Ag3SbS3 (P21/c): theory against experiment

### Volume
| source | value | notes |
|---|---|---|
| HSE06 | 23.09 Å³/atom | calculated |
| r²SCAN | 22.23 Å³/atom | calculated |
| r2SCAN+rVV10 | 21.39 Å³/atom | calculated |
| measured | 21.49 Å³/atom | diffraction |

### Density
| source | value | notes |
|---|---|---|
| HSE06 | 5.56 g/cm³ | calculated |
| r²SCAN | 5.78 g/cm³ | calculated |
| r2SCAN+rVV10 | 5.99 g/cm³ | calculated |
| measured | 5.94 g/cm³ | pyrostilpnite |
| measured | 5.98 g/cm³ | pyrostilpnite, calculated from unit cell, X-ray |
| measured | 5.97 g/cm³ | pyrostilpnite, single crystal, calculated from lattice constants, X-ray cell |